C18H10BrFNNiS10 (P1): theory against experiment

Volume
- calculated, r2SCAN+rVV10: 14.25 Å³/atom
- lab: 14.88 Å³/atom (296 K, diffraction)